Computed values

[AFQMC] B3 BeTe: volume = 22.3 Å³ per atom
[MACE-MPA-0 (machine-learned potential)] LaInGe2 [P-3m1]: volume = 25.5 Å³ per atom
[optB88-vdW] K6H4IBr [C2/m]: volume = 28.2 Å³ per atom
[r2SCAN+rVV10] TaNO [I4_1md]: volume = 13.0 Å³ per atom [experimental value: TaNO (P21/c): volume = 10.76 Å³/atom (diffraction)]